First-principles data

At the EAM (force field) level, Ag3PdAl3 (I4mm) shows a mean atomic volume of 17 Å³ per atom. At the rVV10 level, AlZnCl4 (P-1, #2) shows a G_VRH of 7.22 GPa, an E_VRH of 17.63 GPa, a maximum zone-centre phonon frequency ω_max of the modelled cell of 519.8 1/cm and a Poisson's ratio νH in the Hill approximation of 0.222. At the r2SCAN+D3(BJ) level, VSeBr (P21/m) (at 2 GPa) shows a maximum spin magnetic moment on a single atom of 1.946 Bohr magnetons. According to MS2, In7As2Sb5 (R3m) has a calculated VBM–CBM gap of 0.0 eV. According to HSE06, SnGeTiO6 (P312, #149) has an enthalpy of formation of -2.1 eV/atom. At the HSE06 level, CuNi2AuN (P4/mmm) shows a N(E) within ~0.2 eV of EF of 0.270 states/eV per atom. According to HSE06, Ta2Nb4Mo3W3 (Cm) has a N(E) within ~0.4 eV of EF of 0.627 states/eV per atom and a TaNb2Mo3–TaNb2W3 mixing energy (P2/m endmembers as reference) of -1.671 meV atom⁻¹. At the r2SCAN+SOC level, BaAsF (Cmcm, #63) shows a mean atomic volume of 24 Å³ per atom. At the PBEsol level, MgLa (Cmcm, #63) (remark: without LO-TO splitting) shows a highest phonon wavenumber at q = 0 (without LO–TO splitting) of 246 1/cm. According to HSE06, Sc2GaS (C2/m) has a N(E) within ~0.4 eV of EF of 0.323 states/eV per atom and a maximum zone-centre phonon frequency ω_max of the modelled cell of 344.0 1/cm. According to HSE06, ordered Cd0.25Zn0.75O (R3m, #160) (-0.8% biaxial strain parallel to (11-20)) has a calculated VBM–CBM gap of 1.7 eV. Experimentally, Cd0.25Zn0.75O (alloy, P63mc) has a band gap of 2.46 eV (film, near-band-edge luminescence). At the MACE-MPA-0 (machine-learned potential) level, NbSi3C4 (P3m1) shows an enthalpy of formation of -0.1 eV/atom. According to HSEsol, Ga7P5Sb2 (R3m) (on the lattice of In7P5Sb2) has a calculated VBM–CBM gap of 0.0 eV. At the HSE06 level, KO2Cl (C2/c, #15) shows a mean atomic volume of 22 Å³ per atom. Experiment gives KO2Cl (Cmcm) a volume of 18.07 Å³/atom (293 K, diffraction). At the r2SCAN level, PdNiTcSe6 (P312, #149) (remark: doubtful: a missing or small moment may come from starting with too little spin, or none) shows a magnetic moment per atom of 0.0 μB/atom. At the PBEsol level, NiV (P2_1/m, #11) (uniaxially strained by +1.6% along [010], zero transverse strain) (remark: without LO-TO splitting) shows a highest phonon wavenumber at q = 0 (without LO–TO splitting) of 288 1/cm. According to r2SCAN, Au2In2Sb (P-3m1) has an enthalpy of formation of -0.1 eV/atom. At the PBEsol level, Al6InP7 (R3m, #160) (remark: without LO-TO splitting) shows a highest phonon wavenumber at q = 0 (without LO–TO splitting) of 475 1/cm. According to r2SCAN, Ca3SeC3 (Cmmm, #65) (uniaxial [010] strain of +1%) has a lowest zone-center optical phonon frequency (negative if imaginary) of 60.89 1/cm. According to MS1, Sc3CdO (Pm-3m, #221) has a N(E) within ~0.2 eV of EF of 0.466 states/eV per atom. According to PBEsol, AuCo3Ca2 (R-3m, #166) (-2% biaxial strain parallel to (10-10)) has a lowest zone-center optical phonon frequency (negative if imaginary) of 111.7 1/cm. According to PBEsol, NbHfO4 (I-4m2, #119) (pressure: 16 GPa) has a mean atomic volume of 12 Å³ per atom. At the HSE06+BSE level, MgTe (R-3m, #166) (uniaxial [11-20] strain of -1%) shows an index of refraction at 589 nm (excitons included) of 2.633. At the PET-OMat-S (machine-learned potential) level, BiCuSrTe3 (P2_1/m, #11) shows a lowest zone-center optical phonon frequency (negative if imaginary) of 29.28 1/cm.